Computed values

* Mg2Ge2SbPAs2 (space group P1): GGA-PBEsol calculated lowest direct bandgap 0.595 eV
* orthorhombic rubidium magnesium silver telluride RbMgAgTe2 (space group #67): r²SCAN calculated lowest direct bandgap 2.604 eV
* monoclinic KSbI4 (space group #12): DD-r2SCANH calculated lowest direct bandgap 2.675 eV
* tetragonal calcium hafnium titanium oxide Ca3HfTiO7 (space group #107), at 16 GPa: HSE calculated lowest direct bandgap 3.871 eV
* cubic potassium barium phosphide KBaP (space group #216), +2.4% biaxial strain in the (110) plane: AM05 calculated lowest direct bandgap 1.328 eV
* AgInSe2 (space group P42/m): r2SCAN0 calculated lowest direct bandgap 4.436 eV; vs lab value: AgInSe2 (chalcopyrite, I-42d): band gap 1.2 eV (direct)
* monoclinic platinum copper oxide PtCuO2 (space group #10): PBE0 calculated lowest direct bandgap 2.471 eV
* trigonal Pb2SeTe (space group #156): HISS calculated lowest direct bandgap 1.566 eV, elastic stiffness constant C11 42.69 GPa, elastic stiffness constant C12 47.69 GPa, elastic stiffness constant C13 10.39 GPa, elastic stiffness constant C33 56.99 GPa, elastic stiffness constant C44 9.92 GPa; vs lab value: PbSe0.5Te0.5 (alloy, Fm-3m): band gap 0.3 eV (300 K, optical gap)